hexagonal BeSc2P2Te [P-6m2, No. 187] (lattice fixed to that of BeSc2P2Se) was studied in DFT (PBE) (remark: without LO-TO splitting), where its highest-frequency Γ mode without LO–TO splitting equals 953 cm-1. Sn6C5Ge [Cm] was studied in PET-OMat-S (machine-learned potential) (remark: without LO-TO splitting), where its highest-frequency Γ mode without LO–TO splitting equals 585 cm-1. Within DFT (r2SCAN), rhombohedral K4CdAs2 (potassium cadmium arsenide) [R-3m, No. 166] (remark: without LO-TO splitting) is found to have a highest-frequency Γ mode without LO–TO splitting of 258 cm-1. Within SevenNet-l3i5+D3(BJ) (machine-learned potential), Ba2PbSnO6 [Fm-3m] (remark: without LO-TO splitting) is found to have a highest-frequency Γ mode without LO–TO splitting of 671 cm-1. Within DFT (PBE), spinel MnIn2O4 (ε_biax = +1.5% in the (001) plane) (remark: without LO-TO splitting) is found to have a highest-frequency Γ mode without LO–TO splitting of 516 cm-1. A15 V3Au [Pm-3n, No. 223] was studied in DFT (PBE) (remark: without LO-TO splitting), where its highest-frequency Γ mode without LO–TO splitting equals 226 cm-1. orthorhombic TiNiGePb [Pmn21, No. 31] was studied in PET-OMat-S (machine-learned potential) (remark: without LO-TO splitting), where its highest-frequency Γ mode without LO–TO splitting equals 282 cm-1. tetragonal GeSc2Te4 [I-4m2, No. 119] was studied in DFT (PBE) (remark: without LO-TO splitting), where its highest-frequency Γ mode without LO–TO splitting equals 209 cm-1. Within rVV10, rhombohedral TiFeI6 (titanium iron iodide) [R3, No. 146] (remark: without LO-TO splitting) is found to have a highest-frequency Γ mode without LO–TO splitting of 197 cm-1. tetragonal In5PAs4 [I-4m2, No. 119] was studied in MACE-MPA-0 (machine-learned potential) (remark: without LO-TO splitting), where its highest-frequency Γ mode without LO–TO splitting equals 296 cm-1. Within MACE-MPA-0 (machine-learned potential), L12 MgAg3 [Pm-3m, No. 221] (ε_biax = +0.5% in the (001) plane) (remark: without LO-TO splitting) is found to have a highest-frequency Γ mode without LO–TO splitting of 195 cm-1. cubic aluminum nitride [F-43m, No. 216] was studied in DFT (LDA) (remark: without LO-TO splitting), where its highest-frequency Γ mode without LO–TO splitting equals 669 cm-1. In experiments on AlN (F-43m), the highest zone-centre phonon is 646 cm⁻¹ (film, infrared spectroscopic ellipsometry). Within DFT (PBE), cubic barium fluoride [Fm-3m, No. 225] (+1.6% [111] uniaxial strain) (remark: without LO-TO splitting) is found to have a highest-frequency Γ mode without LO–TO splitting of 229 cm-1. Measurements on unstrained BaF2 (fluorite, Fm-3m) find a highest zone-centre phonon of 240.9 cm⁻¹ (single crystal, 300 K, Raman spectroscopy). Within rigid-ion Morse (force field), orthorhombic Ca2TiSnO6 (calcium titanium tin oxide) [Pmm2, No. 25] (remark: doubtful; without LO-TO splitting) is found to have a highest-frequency Γ mode without LO–TO splitting of 836 cm-1. tetragonal Al2PAs [P-4m2, No. 115] (+4.5% shear deformation between [001] and [110]) was studied in DFT (PBE) (remark: without LO-TO splitting), where its highest-frequency Γ mode without LO–TO splitting equals 431 cm-1. Within SevenNet-l3i5 (machine-learned potential), tetragonal PbCu2O2 (lead copper oxide) [I41/amd, No. 141] (remark: without LO-TO splitting) is found to have a highest-frequency Γ mode without LO–TO splitting of 591 cm-1.